Calculated properties

Formula & Space group & Functional & Remark & Result & expt. \\
\hline
magnesium sulphide (MgS) & F4̄3m, cubic & revPBE+D3 & - & cell parameter a 5.600 Å & a = 5.62 Å (zincblende) \\
BaFe12O19 & P63/mmc & HSE06+D3 & D3 may have made this false & cell parameter a 5.862 Å; lattice parameter c 23.000 Å & a = 5.893, c = 23.194 Å (magnetoplumbite (M-type), 298 K) \\
delafossite LaCuO₂ & - & HSE & - & cell parameter a 3.834 Å; lattice parameter c 17.034 Å & a = 3.833, c = 17.092 Å (delafossite) \\
ytterbium monophosphide (YbP) & Fm3̄m, cubic & PBE0 & - & cell parameter a 5.628 Å & a = 5.554 Å (NaCl type) \\
C & Fd-3m & AM05 & - & cell parameter a 3.551 Å & a = 3.57 Å (diamond, experimental reference value) \\
cubic rubidium hexabromotellurate & - & vdW-DF3-opt2 & - & cell parameter a 10.674 Å & a = 10.713 Å (X-ray diffraction) \\
brownmillerite-type Sr₂Co₂O₅ & Ima2, orthorhombic & GGA-PBEsol & - & cell parameter a 15.774 Å; length of lattice vector b 5.380 Å; lattice parameter c 5.342 Å & a = 5.47, b = 5.574, c = 15.745 Å (brownmillerite, on the paper's own axes) \\
monazite lanthanum orthophosphate & - & BEEF-vdW & - & cell parameter a 6.569 Å; length of lattice vector b 7.172 Å; lattice parameter c 8.364 Å; ∠(a, c) 126.05 degrees & a = 6.839, b = 7.075, c = 6.508 Å (monazite, P21/n setting, powder XRD, on the paper's own axes) \\
mercury(I) sulfate (Hg₂SO₄) & P2/c, monoclinic & r2SCAN+D3 & - & cell parameter a 6.297 Å; length of lattice vector b 4.410 Å; lattice parameter c 8.387 Å; ∠(a, c) 92.39 degrees & a = 6.277, b = 4.429, c = 8.36 Å (single crystal, 295 K, single-crystal X-ray diffraction, on the paper's own axes) \\
α-aluminum oxide & - & MS2 & - & cell parameter a 4.758 Å; lattice parameter c 12.970 Å & a = 4.75, c = 12.97 Å (corundum, hexagonal axes) \\
Sr2CuO2Br2 & I4/mmm & r²SCAN & - & cell parameter a 3.974 Å; lattice parameter c 18.017 Å & a = 3.991, c = 17.136 Å (single crystal, single-crystal X-ray diffraction) \\
Ni₄B₃ & Pnma, orthorhombic & r2SCAN+rVV10 & - & cell parameter a 11.807 Å; length of lattice vector b 2.976 Å; lattice parameter c 6.497 Å & a = 11.954, b = 2.982, c = 6.568 Å (diffraction, on the paper's own axes) \\
NaAsS₂ & P2₁/c, monoclinic & PBE0 & - & cell parameter a 5.946 Å; length of lattice vector b 11.657 Å; lattice parameter c 5.592 Å; ∠(a, c) 89.58 degrees & - \\
Sr₂SnSe₅ & P2₁2₁2, orthorhombic & rev-vdW-DF2 & - & cell parameter a 12.144 Å; length of lattice vector b 16.544 Å; lattice parameter c 8.592 Å & a = 12.057, b = 16.583, c = 8.639 Å (293 K, diffraction, on the paper's own axes) \\
layered LCO & - & r2SCAN+rVV10 & - & cell parameter a 2.802 Å; lattice parameter c 13.874 Å & a = 2.816, c = 14.053 Å (layered rhombohedral, hexagonal setting, powder XRD) \\
grossular (Ca₃Al₂Si₃O₁₂) & - & SCAN & - & cell parameter a 11.817 Å & a = 11.851 Å (grossular, synthetic) \\
orthorhombic divanadium carbide & - & r²SCAN & - & cell parameter a 4.514 Å; length of lattice vector b 5.737 Å; lattice parameter c 5.004 Å & a = 4.57, b = 5.742, c = 5.026 Å (diffraction, on the paper's own axes) \\
zinc-blende gallium(III) nitride & F4̄3m, cubic & OFR2 & - & cell parameter a 4.509 Å & a = 4.53 Å (zincblende) \\
Cs3Nb2AsSe11 & Cc & HSEsol & - & cell parameter a 15.150 Å; length of lattice vector b 13.926 Å; lattice parameter c 10.150 Å; ∠(a, c) 97.44 degrees & - \\
BaMn2As2 & I4/mmm & revPBE+D3 & - & cell parameter a 4.026 Å; lattice parameter c 13.064 Å & a = 4.154, c = 13.415 Å (tetragonal ThCr2Si2-type, 10 K, neutron powder diffraction) \\
cryolite-type potassium hexafluoroyttrate & P2₁/c, monoclinic & RPBE & - & cell parameter a 6.564 Å; length of lattice vector b 6.785 Å; lattice parameter c 11.461 Å; ∠(a, c) 124.50 degrees & a = 6.338, b = 6.543 Å (single crystal, single-crystal X-ray diffraction, on the paper's own axes) \\
LiSrAlF6 & P-31c & LAK & - & cell parameter a 5.058 Å; lattice parameter c 10.306 Å & a = 5.084, c = 10.21 Å (LiCaAlF6 type) \\
spinel LiTi2O4 & Fd-3m & HSEsol & - & cell parameter a 8.351 Å & a = 8.405 Å (spinel, powder X-ray diffraction) \\
molybdenum borocarbide (Mo₂BC) & Cmcm, orthorhombic & r2SCANh & - & cell parameter a 3.090 Å; length of lattice vector b 17.354 Å; lattice parameter c 3.053 Å & - \\
reedmergnerite (NaSi₃BO₈) & - & r2SCAN+D3 & - & cell parameter a 6.797 Å; length of lattice vector b 7.154 Å; lattice parameter c 7.410 Å; unit-cell parameter α 115.68 degrees; ∠(a, c) 100.58 degrees; γ 106.96 degrees & a = 7.839, b = 12.373, c = 6.807 Å (triclinic feldspar, B ordered in T1o, single crystal, 300 K, C-1 setting, single-crystal X-ray diffraction, on the paper's own axes) \\
vanadium(III) oxide chloride (VOCl) & Pmmn, orthorhombic & LAK & - & cell parameter a 3.360 Å; length of lattice vector b 3.770 Å; lattice parameter c 8.004 Å & a = 3.295 Å (powder X-ray Rietveld refinement, on the paper's own axes) \\
Zn₃P₂S₈ & P4̄n2, tetragonal & DFT-LDA & - & cell parameter a 7.583 Å; lattice parameter c 8.996 Å & a = 7.823, c = 9.053 Å (diffraction) \\
Sr3Ga3TaSi2O14 & P321 & r2SCAN+D3 & - & cell parameter a 8.271 Å; lattice parameter c 5.066 Å & a = 8.293, c = 5.078 Å (diffraction) \\
thallium bismuth sulfide (TlBiS₂) & R3̄m, rhombohedral & HSEsol & - & cell parameter a 4.073 Å; lattice parameter c 21.909 Å & a = 4.15 Å (rhombohedral, hexagonal axes) \\
sodium lutetium sulfide (NaLuS₂) & R3̄m, rhombohedral & r2SCANh & - & cell parameter a 3.886 Å; lattice parameter c 19.825 Å & a = 3.891 Å (X-ray diffraction) \\
potassium zinc cyanide (K₂Zn(CN)₄) & Fd3̄m, cubic & revTPSS & - & cell parameter a 12.687 Å & a = 12.565 Å (spinel) \\
α-tin monoselenide & Pnma, orthorhombic & revPBE+D3 & - & cell parameter a 11.401 Å; length of lattice vector b 4.152 Å; lattice parameter c 4.320 Å & a = 11.501, b = 4.153, c = 4.445 Å (orthorhombic Pnma layered, 295 K, earlier experimental crystal structure, on the paper's own axes) \\